First-principles data

At the DFT-LDA level, Cd₂AsF in R3m, No. 160 (under 2 GPa) (remark: doubtful: it relaxed to a cell whose proportions differ from the given one's by over 8%) shows a DOS within ~0.2 eV of E_F of 0.067 states/eV per atom.

At the SevenNet-l3i5+D3(BJ) (machine-learned potential) level, PbSrHf₂O₆ in Fm3̄m, No. 225 shows an E_f of -3.03 eV per atom.

According to DFT (PBE), ordered HgS₀.₅Se₀.₅ in P3m1, No. 156 (-3.6% biaxial strain parallel to (0001)) has a min. optical phonon freq. at Γ (imag. as negative) of 19.61 cm-1.

According to DFT (PBE), Ta2VP3 in P-6 (remark: doubtful: it includes the strain energy of another functional's geometry) has an E_f of -0.33 eV per atom.

According to DFT (PBEsol), InAl5P2As4 in Pmm2 (+2.4% biaxial strain in the (010) plane, other dimensions held) has a direction-averaged hole mass m_h (harmonic mean) of 0.216 mₑ, a strain energy per atom of 13.64 meV per atom and a mean in-plane stress σ_∥ (positive = tensile) of 3.851 GPa.

According to GFN1-xTB (tight binding), ordered Zr₀.₂₅Ti₀.₇₅O₂ in Cm, No. 8 (under 20 GPa) has a volume per atom of 9.3 Å³ per atom.

At the DFT-LDA level, Ge5SiN8 in R-3m (-3.6% uniaxial strain along [1-100]) shows an electron band mass of 0.35 mₑ.

At the PET-MAD-S 1.6 (machine-learned potential) level, KCaI₃ in P4/mbm, No. 127 shows a G_H of 7.79 GPa, a Hill-averaged Young's modulus of 20.30 GPa, an elastic stiffness constant C11 of 23.83 GPa, an elastic stiffness constant C12 of 16.19 GPa, an elastic stiffness constant C13 of 8.73 GPa and an elastic stiffness constant C33 of 40.74 GPa.

At the PBE+D3(BJ) level, SnGe2SiO8 in C2/m (+1% uniaxial strain along [001]) shows a direction-averaged hole mass m_h (harmonic mean) of 1.476 mₑ.

At the r2SCAN meta-GGA level, AgCu2Al3 in Fmm2 shows a longest center-to-vertex distance in the Cu coordination polyhedron of 2.726 Å.

At the optB88-vdW level, BAl₃P₂As₂ in P3m1, No. 156 shows a min. optical phonon freq. at Γ (imag. as negative) of 68.92 cm-1.

According to DFT (PBE), hcp Ir in P63/mmc has a DOS within ~0.2 eV of E_F of 1.147 states/eV per atom.

According to PET-OMat-S (machine-learned potential), SbAsNb2O8 in P1 has a min. optical phonon freq. at Γ (imag. as negative) of 88.61 cm-1.

According to EAM (force field), Co₅Ni in P2/m, No. 10 (+1.5% biaxial strain parallel to (001)) has a strain energy per atom of 5.732 meV per atom and a mean in-plane stress σ_∥ (positive = tensile) of 5.294 GPa.

According to DFT (PBE), Na6Cl5Br in Cmmm has a G_H of 13.85 GPa, a Hill-averaged Young's modulus of 34.70 GPa, a polycrystalline Poisson's ratio ν (Hill average) of 0.253, a longitudinal sound speed in the polycrystalline material of 4.262 km/s and a transverse acoustic velocity v_T in polycrystalline form of 2.451 km/s.

At the DFT (PBE) level, VC₂ in P6/mmm, No. 191 (in the VB₂ lattice) shows a net magnetization of 0.00 μB/atom.

According to GFN1-xTB (tight binding), rock-salt TiN in Fm3̄m, No. 225 (+3% (110) biaxial strain, out-of-plane dimension fixed) has a strain energy per atom of 27.96 meV per atom and a mean in-plane stress σ_∥ (positive = tensile) of 14.02 GPa.

According to SevenNet-l3i5 (machine-learned potential), B2 MgRh has a volume per atom of 15.3 Å³ per atom. In experiments on MgRh (Pm-3m), the volume is 14.88 Å³/atom (diffraction).

At the DFT (PBEsol) level, CuMn4O8 in R-3m shows a net magnetization of 0.85 μB/atom.

At the DFT (PBEsol) level, GeSiN2O in Cc (-1.5% biaxial strain in the (010) plane) shows a volume per atom of 12.6 Å³ per atom.

At the SevenNet-l3i5 (machine-learned potential) level, TiTaCSi in R3m, No. 160 (remark: without LO-TO splitting) shows a highest optical phonon frequency at Γ of 577 cm-1.

According to DFT-LDA, ZrPtS4 in C2/m (remark: doubtful: it includes the strain energy of another functional's geometry) has a relative energy E_rel (reference: P2/m ordering) of -12.67 meV per atom.

According to DFT (PBE), ScYO₃ in P6₃/mmc, No. 194 has a ρ of 4.221 g/cm³, a mean NN distance of 2.193 Å, a lattice parameter a of 3.601 Å, a cell length c of 12.74 Å and an average distance from the Y site to its 5 nearest neighbors of 2.155 Å. In experiments on ScYO3 (perovskite, Pnma), the density is 4.931 g/cm³ (from unit-cell volume).

At the DFT (PBEsol) level, CrFePtPd in Pmm2 (+3.38% shear strain between [001] and [010]) shows a net magnetization of 0.00 μB/atom.

At the SevenNet-0 (machine-learned potential) level, W₅Mo₂ in Fmmm, No. 69 (+0.75% biaxial strain parallel to (100)) shows a strain energy per atom of 1.469 meV per atom and a mean in-plane stress σ_∥ (positive = tensile) of 1.857 GPa.

At the DFT (PBE) level, Pb3Mg3S2Se4 in P4mm shows a theoretical band gap E_g of 1.00 eV.

At the DFT (PBEsol) level, WNi₂Al in Fm3̄m, No. 225 shows an E_f of -0.16 eV per atom.

According to rSCAN, PbSiCSn in Pmm2, No. 25 (in the GeSiCSn lattice) has a DOS within ~0.2 eV of E_F of 0.230 states/eV per atom and an average electron speed at the Fermi level of 9.291 10⁵ m/s.

According to rigid-ion Morse (force field), cubic SrTiO₃ (starting from the Pm-3m structure) has a volume per atom of 12.1 Å³ per atom. Measurements on it find a volume of 11.91 Å³/atom (diffraction).

According to PBE+SOC, a sheet of TiSSe (on the lattice of ZrSSe) has an electron affinity χ of 5.54 eV.

According to r2SCAN meta-GGA, HfSiC₂ in P3m1, No. 156 (remark: doubtful: it includes the strain energy of another functional's geometry) has an E_f of -0.25 eV per atom.

At the SevenNet-0 (machine-learned potential) level, Ag2In4Sn in I4mm shows a volume per atom of 24.5 Å³ per atom.